DFT results

CaCdF4 [R-3m], Au substituting for Ca, 1 in 4 by DFT-PBE -> lattice parameter along the a axis 3.911 Å, c lattice constant 19.68 Å, mean distance between the dopant and its 8 nearest neighbours 2.456 Å, volume change per atom 2.002 %
silver indium telluride (AgInTe2) [R3m, No. 160], (11-20) slab, 4.4 Å thick layer by DFT-PBEsol -> theoretical minimum direct band gap 0.991 eV; vs observed: bulk AgInTe2 (I-42d): smallest direct gap 1.12 eV (300 K, absorption)
TiMoN2 [P-6m2, No. 187] by PET-OMAD-S (machine-learned potential) -> C44 179.4 GPa, ν_VRH 0.232, speed of sound (longitudinal, polycrystalline) 8.651 km s⁻¹, shear sound speed (polycrystalline) 5.110 km s⁻¹, Debye temperature derived from elastic moduli 793.0 K
(010) orthorhombic silver indium sulfide surface, 8.2 Å thick layer by DFT-PBEsol -> surface formation energy 0.39 J/m²
low quartz (silica), (0001) slab, 12.7 Å thick layer by DFT-r2SCAN -> theoretical E_gap 4.48 eV; vs observed: bulk SiO2 (P3121): band gap 8.6 eV (XPS valence edge plus core-level electron energy loss onset)
BiSb3Se2Te4 [P1, No. 1] by DFT-HSE06 -> theoretical widest gap in the density of states around E_F 0.364 eV, theoretical E_LUMO − E_HOMO 0.364 eV
t-hafnium oxide by DFT-r2SCAN -> theoretical E_gap 5.10 eV; vs observed: HfO2 (phase not stated): band gap 5.68 eV
rutile CrO2 [P42/mnm], neutral O vacancy, 24-atom cell by DFT-r2SCAN -> mean density of states in a window of roughly ±0.4 eV centred on E_F 0.304 states/eV per atom, near-E_F spin polarization 100 %, net spin magnetic moment per cell 18 Bohr magnetons, highest spin magnetic moment among all atomic sites 2.498 Bohr magnetons